Simulation summary

compound, symmetry, theory, bulk modulus K [GPa], lab value
La2O3, No. 186, r2SCAN meta-GGA, 106, "La2O3 (P-3m1): bulk modulus = 102 GPa (powder, high-pressure X-ray diffraction)"
ordered ZnTe0.5S0.5, No. 122, r2SCAN meta-GGA, 62, -
Ti4Ir2C3, No. 164, r2SCAN meta-GGA, 250, -
HfAs2, No. 62, r2SCAN meta-GGA, 122, -